Relaxed structures from a DFT study of interstitial Pt in CeO2 (Fm-3m)

They can include metastable forms and reference structures, such as a clean host or a free molecule. Learned potentials proposed many of the starting structures, and made any amorphous part.

A periodic cell (Ce20O40Pt, charge +3, net moment 1 μB), relaxed in DD-RSH-CAM:
61
Lattice="-2.7188 5.4377 8.1565 8.1565 5.4377 2.7188 -8.1565 5.4377 -2.7188" pbc="T T T"
O -6.821 6.812 -1.464
Ce -2.722 2.718 -0.018
Ce -5.397 5.418 -0.011
Ce -0.026 5.418 0.014
Ce -2.722 8.156 -0.021
O -6.605 6.559 1.246
O -4.055 4.056 1.323
O -1.316 4.061 1.323
O -1.338 6.76 1.332
O 1.337 6.785 1.319
O -4.099 9.516 1.347
O -1.384 9.491 1.32
O 1.376 4.088 1.361
O -3.966 6.796 1.379
O 4.029 6.813 1.357
O -6.949 9.195 1.442
O 1.377 9.5 1.425
Ce 0.044 2.657 2.501
Ce -2.697 5.426 2.702
Ce 2.738 5.455 2.667
Ce -5.261 8.04 2.684
Ce -0.04 8.125 2.678
Pt -8.16 8.156 2.7
Ce -2.773 10.832 2.651
O -7.084 9.345 3.937
O 1.346 6.658 4.045
O 4.052 6.773 4.045
O -1.374 6.863 4.043
O -1.411 9.578 4.032
O -4.043 6.787 4.08
O 6.731 6.78 4.111
O 1.331 9.337 4.111
O -4.168 9.512 4.062
O -3.994 12.236 4.056
O -1.407 4.143 4.151
O -9.715 9.752 4.153
O -1.079 12.405 4.181
Ce 2.744 8.103 5.396
Ce -2.749 8.207 5.442
Ce 0.089 10.669 5.378
Ce -2.904 13.709 5.434
Ce -0.096 5.643 5.459
Ce -5.39 10.919 5.466
O -1.337 6.974 6.727
O -6.737 9.531 6.725
O 1.4 12.169 6.687
O -1.214 12.554 6.676
O 1.404 6.733 6.804
O -4.109 6.819 6.795
O 1.368 9.449 6.793
O -4.059 9.538 6.79
O 4.037 9.525 6.756
O -1.352 9.653 6.792
O -4.062 12.232 6.772
O -6.78 12.257 6.798
Ce 2.691 10.884 8.135
Ce 0.035 8.186 8.158
Ce -0.052 13.655 8.337
O 3.961 9.517 9.458
O 1.331 9.552 9.505
Ce 5.391 10.893 10.848

A periodic cell (Ce20O40Pt, charge +2), relaxed in DD-RSH-CAM:
61
Lattice="-2.7188 5.4377 8.1565 8.1565 5.4377 2.7188 -8.1565 5.4377 -2.7188" pbc="T T T"
O -6.818 6.811 -1.485
O -4.119 6.799 -1.327
Ce -2.72 2.717 -0.002
Ce -5.416 5.435 -0.019
Ce -0.02 5.438 0.012
Ce -2.717 8.156 -0.004
Ce -0.021 10.874 0.011
O -6.576 6.759 1.145
O 1.338 4.064 1.232
O -4.089 4.072 1.318
O -1.32 6.797 1.321
O -1.319 9.514 1.322
O -1.388 4.067 1.45
O 4.038 4.077 1.392
O -3.954 6.795 1.407
O -3.953 9.516 1.408
O 1.381 6.809 1.482
O 1.38 9.501 1.478
Ce 0.133 2.719 2.557
Ce -5.291 8.155 2.62
Ce -2.724 5.445 2.685
Ce 2.739 5.438 2.702
Pt -8.156 8.155 2.716
Ce -0.03 8.154 2.71
Ce -2.724 10.866 2.686
O -7.034 9.419 3.844
O 1.584 4.104 3.86
O -1.435 6.783 4.027
O 4.066 6.801 4.037
O -1.433 9.527 4.025
O -4.179 6.794 4.098
O -4.18 9.518 4.099
O -3.978 12.231 4.052
O 1.32 6.838 4.156
O 6.769 6.806 4.168
O 1.321 9.467 4.154
O -1.121 3.982 4.306
O -9.735 9.553 4.286
O -1.123 12.329 4.307
Ce -0.002 5.647 5.438
Ce -2.771 8.157 5.448
Ce 2.772 8.155 5.421
Ce 0.002 10.665 5.433
Ce -5.433 10.884 5.466
Ce -2.866 13.593 5.532
O 1.121 12.329 6.564
O -1.321 6.845 6.715
O -6.768 9.505 6.7
O -1.321 9.474 6.714
O -4.204 12.232 6.743
O -4.067 6.802 6.832
O 1.434 6.784 6.845
O -4.067 9.509 6.833
O 1.435 9.528 6.842
O 4.18 9.518 6.771
O -1.584 12.208 7.01
Ce 0.032 8.157 8.158
Ce 2.725 10.865 8.184
Ce -0.134 13.593 8.314
O 1.389 12.244 9.418
O 3.954 9.516 9.461

A periodic cell (Ce20O40Pt, charge +2), relaxed in HSE06:
61
Lattice="-2.7188 5.4377 8.1565 8.1565 5.4377 2.7188 -8.1565 5.4377 -2.7188" pbc="T T T"
O -6.804 6.815 -1.414
Ce -0.029 0.025 -0.007
Ce -2.716 2.717 -0.001
Ce -5.404 5.414 0.005
Ce -0.012 5.448 0.001
Ce -2.717 8.156 0.001
O -4.064 4.031 1.338
O -1.309 4.058 1.276
O -6.603 6.559 1.313
O -1.323 6.782 1.334
O 1.347 6.782 1.335
O 1.378 4.095 1.383
O 4.047 4.093 1.383
O -3.989 6.794 1.361
O 4.032 6.816 1.442
O -4.121 9.496 1.379
O -1.392 9.5 1.36
O 1.371 9.499 1.412
Ce 0.014 2.707 2.524
Ce -2.701 5.439 2.697
Ce 2.735 5.427 2.719
Ce -5.278 8.022 2.736
Pt -8.154 8.156 2.718
Ce -0.021 8.151 2.697
Ce -2.758 10.838 2.686
O -1.527 4.294 4.019
O -7.018 9.271 3.975
O 1.362 6.667 4.055
O -3.982 6.815 4.082
O 4.072 6.752 4.097
O 6.755 6.779 4.116
O -1.323 6.947 4.082
O 1.349 9.355 4.11
O -4.147 9.519 4.082
O -1.387 9.638 4.069
O -9.704 9.753 4.125
O -4.005 12.23 4.073
O 1.156 3.821 4.177
O -1.133 12.479 4.179
Ce -0.11 5.611 5.438
Ce 2.731 8.086 5.42
Ce 0.116 10.701 5.437
Ce -2.873 13.73 5.418
Ce -2.727 8.226 5.454
Ce -5.394 10.911 5.468
O -1.151 12.492 6.696
O 1.391 6.675 6.807
O -4.088 6.844 6.816
O -1.345 6.956 6.763
O 1.329 9.366 6.792
O -6.748 9.533 6.759
O 3.986 9.497 6.791
O -4.066 9.563 6.777
O -1.358 9.647 6.819
O -6.758 12.25 6.795
O -4.031 12.256 6.775
O 1.532 12.02 6.856
Ce 0.024 8.164 8.176
Ce 2.706 10.874 8.177
Ce -0.007 13.607 8.348
O 3.994 9.519 9.513

A periodic cell (Ce20O40Pt, charge +2), relaxed in r2SCAN with forces of up to 0.19 eV/Å left:
61
Lattice="-2.7188 5.4377 8.1565 8.1565 5.4377 2.7188 -8.1565 5.4377 -2.7188" pbc="T T T"
O -6.777 6.798 -1.457
Ce -2.714 2.718 -0.003
Ce -5.414 5.437 -0.01
Ce -0.023 5.433 0.005
Ce -2.721 8.156 -0.001
O -6.619 6.749 1.19
O -4.053 4.069 1.349
O 1.379 4.076 1.261
O -1.353 4.07 1.415
O -3.976 6.782 1.373
O -1.351 6.791 1.356
O -3.976 9.53 1.373
O -1.35 9.519 1.356
O 1.341 6.799 1.452
O 1.341 9.512 1.451
Ce 0.137 2.718 2.551
Ce -5.278 8.155 2.606
Ce -2.707 5.433 2.701
Ce 2.742 5.437 2.708
Ce 8.133 5.442 2.725
Pt -8.159 8.156 2.717
Ce -0.032 8.155 2.72
Ce -2.707 10.877 2.7
O 1.54 4.12 3.907
O -7.011 9.409 3.869
O -4.147 6.787 4.071
O -1.417 6.784 4.054
O 1.354 6.84 4.121
O 4.104 6.804 4.068
O 6.804 6.803 4.134
O -4.147 9.525 4.071
O -1.417 9.527 4.053
O 1.354 9.469 4.12
O -4.009 12.225 4.079
O -9.696 9.565 4.243
O -1.144 3.971 4.279
O -1.145 12.34 4.28
Ce -0.001 5.64 5.435
Ce -2.765 8.157 5.45
Ce 2.765 8.155 5.42
Ce 0 10.671 5.433
Ce -5.448 10.87 5.45
Ce -2.876 13.594 5.543
O 1.144 12.34 6.588
O -1.353 6.843 6.749
O -6.805 9.507 6.738
O -1.352 9.471 6.748
O -4.103 6.803 6.799
O 1.417 6.785 6.818
O -4.103 9.508 6.8
O 1.417 9.527 6.817
O 4.148 9.524 6.798
O -6.805 12.229 6.793
O -4.18 12.221 6.778
O -1.541 12.191 6.964
Ce 0.029 8.156 8.153
Ce 2.708 10.88 8.169
Ce -0.137 13.594 8.313
O 1.352 9.52 9.512
O 3.976 9.528 9.497
O 1.352 12.243 9.457
